Calculated properties

According to GW (G0W0@PBE), ordered Cd0.5Zn0.5Se (P-4m2, no. 115) has a theoretical band gap of 1.57 eV. In the lab, Cd0.5Zn0.5Se (alloy, F-43m) shows a band gap of 2.1 eV (experimental value quoted from Adachi's 2009 compilation). At the GW (G0W0@PBE) level, ordered Mg0.5Zn0.5O (P4/mmm, no. 123) (-1.2% biaxial strain in the (001) plane) shows a theoretical band gap of 3.54 eV. Experimentally, Mg0.5Zn0.5O (alloy, P63mc) has a band gap of 4.5 eV (film). At the PBEsol level, TiZr2NbN4 (P-6m2, no. 187) shows a mean atomic volume of 10.8 Å3/atom. At the EAM (force field) level, CuAl2 (P-3m1) (remark: doubtful: it relaxed to a cell whose proportions differ from the given one's by over 8%) shows a mean atomic volume of 15.2 Å3/atom. When CuAl2 (I4/mcm) is measured, the volume is 14.96 Å³/atom (diffraction). At the PBEsol level, NaCl-type BaSe (-0.75% biaxial strain in the (001) plane) shows a speed of sound (longitudinal, polycrystalline) of 3.791 km s⁻¹, a vt (polycrystal) of 2.140 km s⁻¹ and a Debye temperature (elastic) of 217.1 K. At the PBE+D3 level, nitratine (NaNO3) shows a theoretical band gap of 2.99 eV. According to PBEsol, rhombohedral GeTe (at 2 GPa) has a theoretical minimum vertical band gap of 0.256 eV. At the PET-OMat-S (machine-learned potential) level, Ti2CuAl (P4/mmm, no. 123) shows a second-order elastic constant C44 of 83.19 GPa, a Poisson's ratio from the Hill-averaged bulk and shear moduli of 0.316, a speed of sound (longitudinal, polycrystalline) of 5.956 km s⁻¹, a vt (polycrystal) of 3.091 km s⁻¹ and a Debye temperature (elastic) of 415.2 K. At the r2SCAN+rVV10 level, TiPd2Sn (Fm-3m, no. 225) (on the lattice of TiNi2Sn) shows a DOS within ~0.2 eV of EF of 0.519 states/eV per atom and an average Fermi velocity of 3.916 10⁵ m/s. At the PET-OMAD-S+D3(BJ) (machine-learned potential) level, antifluorite K2Se (Fm-3m) shows a mean atomic volume of 34.5 Å3/atom. Experiment gives it a volume of 37.69 Å³/atom (diffraction). At the SevenNet-l3i5 (machine-learned potential) level, ZnSiN2 (R-3m, no. 166) (+3% uniaxial strain along [1-100]) shows a mean atomic volume of 9.1 Å3/atom. At the PBE level, cubic Li2S (-1.2% biaxial strain in the (111) plane) shows a theoretical band gap of 3.34 eV. At the PBE level, OsO2 (P42/mnm, no. 136) (at 2.5 GPa) shows a DOS within ~0.2 eV of EF of 0.486 states/eV per atom. According to PBEsol, TaNb2N3 (P-6m2, no. 187) has a DOS within ~0.2 eV of EF of 0.094 states/eV per atom. According to LAK, AgNO3 (R-3c, no. 167) (on the lattice of NaNO3) has a theoretical minimum vertical band gap of 1.757 eV. According to r2SCAN, tetragonal Pt2Si (at 3 GPa) (remark: without LO-TO splitting) has a highest-frequency Γ mode without LO–TO splitting of 343 1/cm. According to PBEsol, rhombohedral Al4C3 (R-3m) (+1% biaxial strain in the (0001) plane) has a vt (polycrystal) of 6.161 km s⁻¹ and a Debye temperature (elastic) of 893.6 K. At the PBE level, NaNCO (R3m, no. 160) (+2% biaxial strain in the (0001) plane) shows a hole effective mass mh* harmonically averaged over directions of 2.503 m₀. According to PBE, Cu3AlIn2O6 (C2/m, no. 12) has a CBM effective mass of 0.54 m₀. At the PW91 level, layered LiRhO2 shows a theoretical band gap of 1.31 eV. According to PET-OMAD-S+D3(BJ) (machine-learned potential), CaAl2Se4 (I-4) has a ΔHf of -1.11 eV per atom. At the PET-OMAD-S (machine-learned potential) level, AlB2P2As (I-4m2, no. 119) shows a K0 of 121 GPa. At the PET-OMat-S (machine-learned potential) level, Ti2TaWN2 (P4mm, no. 99) shows a second-order elastic constant C44 of 80.10 GPa, a Poisson's ratio from the Hill-averaged bulk and shear moduli of 0.311, a speed of sound (longitudinal, polycrystalline) of 5.554 km s⁻¹, a vt (polycrystal) of 2.911 km s⁻¹ and a Debye temperature (elastic) of 417.4 K. At the LDA level, AuCu3-type YIn3 (Pm-3m, no. 221) (-3% biaxial strain in the (001) plane) shows a mean atomic volume of 22.2 Å3/atom. When unstrained YIn3 (Pm-3m) is measured, the volume is 24.33 Å³/atom (diffraction). According to LDA, TiAl (P-3m1, no. 164) has a mean atomic volume of 16.0 Å3/atom. At the PBEsol level, Zr3ScRu4 (Im-3m, no. 229) shows a mean atomic volume of 16.6 Å3/atom. At the revTPSS level, c-BN (-1.5% biaxial strain in the (001) plane) shows a strain energy of 7.832 meV/atom and a mean in-plane stress σ∥ (positive = tensile) of -13.87 GPa. According to r2SCAN, B2 ScRu (Pm-3m) (-1% biaxial strain in the (001) plane) has a mean atomic volume of 16.1 Å3/atom. Measurements on unstrained ScRu (Pm-3m) find a volume of 16.43 Å³/atom (diffraction). According to PBEsol, TiSiC2 (P-4m2, no. 115) (on the lattice of GeSiC2) has a hole effective mass mh* harmonically averaged over directions of 1.167 m₀. According to PET-OMAD-S (machine-learned potential), ScAl3N4 (P3m1) has a mean atomic volume of 11.4 Å3/atom. According to RPBE, LaPS4 (I-4, no. 82) has a CBM effective mass of 0.47 m₀. According to RPBE, rock salt TiN (Fm-3m, no. 225) (at 4.5 GPa) has a DOS within ~0.2 eV of EF of 0.433 states/eV per atom, an average Fermi velocity of 6.880 10⁵ m/s, a polarization-averaged intraband plasma energy of 7.600 eV and a ⟨ρλ⟩ (orientational average) of 6.076 10⁻¹⁶ Ω m². As measured, TiN (Fm-3m) at ambient pressure has a plasma energy of 7 eV.